Computed values

Crystal & Symmetry & System & Method & Result & measured \\
\hline
LiMgOF & No. 129 & - & r2SCAN meta-GGA & compression modulus 117 GPa & - \\
Cu$_{2}$WTe$_{2}$Se$_{2}$ & No. 42 & - & r2SCAN meta-GGA & V/N 27.1 Å^3/atom & - \\
Sr$_{2}$BiVO$_{6}$ & No. 36 & H$_{\mathrm{i}}$ defect & r2SCAN, against HSE06's band edges & donor ionisation energy (E$_{C}$ − E$_{D}$) 1.26 eV; deepest defect transition level, from the nearer of the VBM and CBM 1.26 eV; acceptor level above the VBM 2.93 eV; E$_{f}$(H_i⁺) at the VBM referenced to H$_{2}$(g) -1.18 eV & - \\
Nd$_{8}$BiO$_{4}$(AsO$_{4}$)$_{7}$ & No. 1 & window: 550 720 & r2SCAN meta-GGA & strongest IR peak position (550–720 cm⁻¹) 660 cm^-1; IR intensity of the strongest mode between 550 and 720 cm⁻¹ 697 km/mol per formula unit; volume-normalised total infrared band strength in the range 550–720 cm⁻¹ 2.58 km/mol per Å³; strength of the most intense infrared absorption line from 550 to 720 cm⁻¹, normalised to the whole-spectrum total 2 %; frequency of the highest optical mode at q = 0 neglecting LO–TO splitting 905 cm^-1 & - \\
CoPt$_{2}$ & No. 186 & - & r2SCAN meta-GGA & ρ 17.52 g/cc; energy above the lowest-energy combination of other phases 47 meV/atom; E$_{coh}$ 5.47 eV/atom; N(E$_{F}$) 0.82 per eV per atom & - \\
Pt$_{4}$SnSb$_{3}$ & No. 194 & - & r2SCAN meta-GGA & V/N 20.7 Å^3/atom & - \\
Be$_{3}$Al$_{4}$As$_{4}$Te$_{3}$ & No. 173 & - & HSE06 hybrid DFT & formation energy -0.54 eV/atom & - \\
TiSb$_{2}$ & No. 140 & - & r2SCAN+rVV10 & V/N 21.4 Å^3/atom & volume = 21.51 Å³/atom (293 K, diffraction) \\
Mg3ZnSc8Se16 & P-4m2 & - & r2SCAN meta-GGA & modulus of rigidity (G) 25 GPa; elastic modulus (E) 66 GPa & - \\
CsLa$_{5}$Ni$_{12}$Ge$_{12}$ & No. 13 & - & a learned potential, on slabs that it relaxed and DFT didn't & area-weighted surface energy of the Wulff shape (MLIP-relaxed slabs, no DFT relaxation) 0.81 J m-2; fractional contribution of the dominant facet family to the Wulff surface area, using MLFF-relaxed rather than DFT-relaxed slabs 62 %; flatness of the equilibrium crystal shape from slabs relaxed with a machine-learning potential rather than DFT 3.39; equilibrium morphology elongation (slabs optimised with an ML potential, not with DFT) 1.02; Wulff shape sphericity (MLIP-relaxed slabs, no DFT relaxation) 0.72 & - \\
LiSr$_{2}$SbTe & No. 194 & - & r2SCAN+rVV10 & V/N 31.5 Å^3/atom & - \\
AgNiO$_{2}$ & No. 1 & - & r2SCAN meta-GGA & V/N 12.3 Å^3/atom & AgNiO2 (R-3m): volume = 11.45 Å³/atom (diffraction) \\